DFT results

In experiments on unstrained MoP (P-6m2), the volume is 14.35 Å³/atom (diffraction).
Task: estimate the PBEsol result for WC-type molybdenum monophosphide (-0.8% [0001] uniaxial strain).
Answer: volume 14.1 Å³/atom

Task: estimate the PET-OMAD-S (machine-learned potential) result for Si₄C in C2/m (P = 6 GPa).
Answer: volume 15.2 Å³/atom

Q: What does SevenNet-l3i5 (machine-learned potential) give for AuCu₅Sn₆ in C2/m (+1% [100] uniaxial strain)?
A: The volume is 20.1 Å³/atom.

Task: estimate the SevenNet-0 (machine-learned potential) result for NaLaSn₂O₆ in I4̄2m.
Answer: volume 13.3 Å³/atom

Task: estimate the PBEsol result for Pb₃GeTeSe₃ in Cm (remark: doubtful).
Answer: volume 29.8 Å³/atom

Experimentally, CuGaO2 (R-3m) has a volume of 11.32 Å³/atom (diffraction).
Task: estimate the PBE result for 2H-copper(I) gallium oxide.
Answer: volume 11.4 Å³/atom

Q: What does LDA give for InNa₃Se₂ in Pmmm (remark: doubtful: the k-mesh, or the interpolation on it, may be too coarse)?
A: The volume is 29.1 Å³/atom.

Q: What does PBE give for ordered Co₂Hf₀.₅Zr₀.₅Si₂ in C2/m (-0.8% (001) biaxial strain)?
A: The volume is 13.4 Å³/atom.

Q: What does PBE give for ordered BaZr₀.₅Ti₀.₅O₃ in P4/mmm?
A: The volume is 14.1 Å³/atom.

Experiment gives unstrained MnTe (Fm-3m) a volume of 26.73 Å³/atom (diffraction).
Q: What does MACE-MPA-0 (machine-learned potential) give for MnTe (manganese monotelluride) in P6₃/mmc (+1.2% (0001) biaxial strain)?
A: The volume is 24.1 Å³/atom.

In the lab, unstrained Cu2O (Pn-3m) shows a volume of 12.97 Å³/atom (diffraction).
Task: estimate the rigid-ion Morse (force field) result for cuprite (red copper oxide) (+1.5% [111] uniaxial strain).
Answer: volume 13.0 Å³/atom

Task: estimate the r²SCAN result for AlIn3N4 in Cm.
Answer: volume 14.2 Å³/atom

Q: What does LDA give for ordered Ga₀.₅Al₀.₅ in R3̄m?
A: The volume is 16.3 Å³/atom.

Task: estimate the r²SCAN result for ordered Ga₂P₀.₅Sb₀.₅Bi in I4̄2m (P = 0.5 GPa).
Answer: volume 27.6 Å³/atom

Measurements on AgAlO2 (P63/mmc) find a volume of 11.09 Å³/atom (diffraction).
Task: estimate the SevenNet-l3i5 (machine-learned potential) result for AgAlO2 in P63/mmc.
Answer: volume 11.4 Å³/atom

Task: estimate the SevenNet-l3i5 (machine-learned potential) result for SrHfO3 in R3m.
Answer: volume 14.2 Å³/atom

Task: estimate the PBEsol result for VSi in Fm3̄m.
Answer: volume 14.2 Å³/atom

Task: estimate the PET-OMat-S (machine-learned potential) result for ordered In₀.₇₅Ga₀.₂₅Sb₀.₂₅As₀.₇₅ in Pm (-1.5% (001) biaxial strain).
Answer: volume 29.3 Å³/atom

Q: What does PBEsol give for ordered Mg₃As₁.₅P₀.₅ in R3̄m?
A: The volume is 22.9 Å³/atom.

Measurements on Sc2O3 (Ia-3) find a volume of 11.92 Å³/atom (diffraction).
Q: What does PET-MAD-S 1.6 (machine-learned potential) give for Sc₂O₃ (scandium sesquioxide) in R3̄c?
A: The volume is 11.7 Å³/atom.

Experiment gives MoTe2 (P63/mmc) a volume of 24.96 Å³/atom (diffraction).
Q: What does LDA give for 1T-MoTe2 in P-3m1?
A: The volume is 24.7 Å³/atom.

When FeSe (P4/nmm) is measured, the volume is 19.68 Å³/atom (293 K, diffraction).
Task: estimate the rVV10 result for beta-FeSe in P4/nmm (remark: doubtful: the cells may be in different spin or electronic states, so their differences needn't come from the stated change).
Answer: volume 18.8 Å³/atom

As measured, unstrained SiO2 (P6222) has a volume of 13.23 Å³/atom (diffraction).
Q: What does Tersoff (force field) give for high quartz (silicon(IV) oxide) (-1.2% (0001) biaxial strain)?
A: The volume is 14.2 Å³/atom.

In the lab, unstrained PbSe (Fm-3m) shows a volume of 28.45 Å³/atom (120 K, diffraction).
Task: estimate the revTPSS result for rock salt lead monoselenide in Fm3̄m (-1% (001) biaxial strain).
Answer: volume 28.5 Å³/atom